Calculated properties

S7 Se3 Sn4 Ta1 [P3m1, #156]; rev-vdW-DF2; volume: 23.1 Å³ per atom
ordered Mo2Si0.5Ge0.5 [Pmc21, #26]; DFT-PBEsol; volume: 14.7 Å³ per atom
O8 Sb2 Sr3 [R-3m, #166]; PET-OMAD-S (machine-learned potential); volume: 15.6 Å³ per atom
Ti3 Zn5 [Pmmm, #47]; PET-OMat-S (machine-learned potential); volume: 15.3 Å³ per atom
Si1 Ti2 [I4/mcm, #140]; PET-OMat-S (machine-learned potential); volume: 15.6 Å³ per atom
AuNiF6 [R-3]; DFT-PBEsol; volume: 12.8 Å³ per atom
1T-tin diselenide [P-3m1, #164]; r2SCAN+rVV10; volume: 26.3 Å³ per atom [observed: volume = 25.73 Å³/atom (diffraction)]
Co2 Ge1 Nb2 Si1 [Pmc21, #26], at 4 GPa; PET-OMat-S (machine-learned potential); volume: 13.6 Å³ per atom
Rb3 Se1 Ta1 Te3 [R3m, #160]; DFT-PBEsol; volume: 40.1 Å³ per atom
Al4 Ba1 Ca1 O8 [Pm, #6]; PET-OMat-S (machine-learned potential); volume: 11.7 Å³ per atom
Ga2 La1 Y1 Zn2 [P-3m1, #164]; DFT-PBEsol; volume: 20.9 Å³ per atom
zircon gadolinium vanadate, +1.5% biaxial strain in the (100) plane; DFT-PBEsol; volume: 13.9 Å³ per atom [observed: unstrained GdVO4 (I41/amd): volume = 13.63 Å³/atom (diffraction)]
Al1 La3 Mg2 O8 [Amm2, #38]; DFT (r2SCAN); volume: 12.9 Å³ per atom
beta-MgMoO4 [C2/m]; DFT-PBEsol; volume: 13.4 Å³ per atom [observed: volume = 13.23 Å³/atom (293 K, diffraction)]
GdC2 (gadolinium dicarbide) [C2/m, #12]; hybrid DFT (HSE06); volume: 13.7 Å³ per atom
SnNi2SeS2 [C2/m]; DFT (r2SCAN); volume: 17.9 Å³ per atom
ordered Mg0.25Cd0.75O [Pmmm, #47], -1.5% biaxial strain in the (001) plane; DFT (r2SCAN); volume: 12.1 Å³ per atom
Cu1 Ge2 S1 Se2 [Imm2, #44]; DFT-PBEsol; volume: 18.4 Å³ per atom
Hf1 Nb2 P1 [Cmcm, #63], at 10 GPa; MACE-MPA-0 (machine-learned potential); volume: 16.5 Å³ per atom
ordered Ga0.5Al0.5Te [P-6m2, #187]; vdW-DF-C09; volume: 30.3 Å³ per atom
Pb2 Se1 Te3 Zn2 [P-4m2, #115], at 6 GPa; DFT-PBEsol; volume: 28.9 Å³ per atom
Fe1 La1 N1 Sn1 [P4/nmm, #129], no spin; DFT-PBEsol; volume: 17.7 Å³ per atom
Ag1 In1 Mg1 S1 Se2 [P1, #1]; MACE-MPA-0 (machine-learned potential); volume: 27.1 Å³ per atom
IrCuAl2 [Cmme], at 6 GPa; hybrid DFT (HSE06); volume: 12.9 Å³ per atom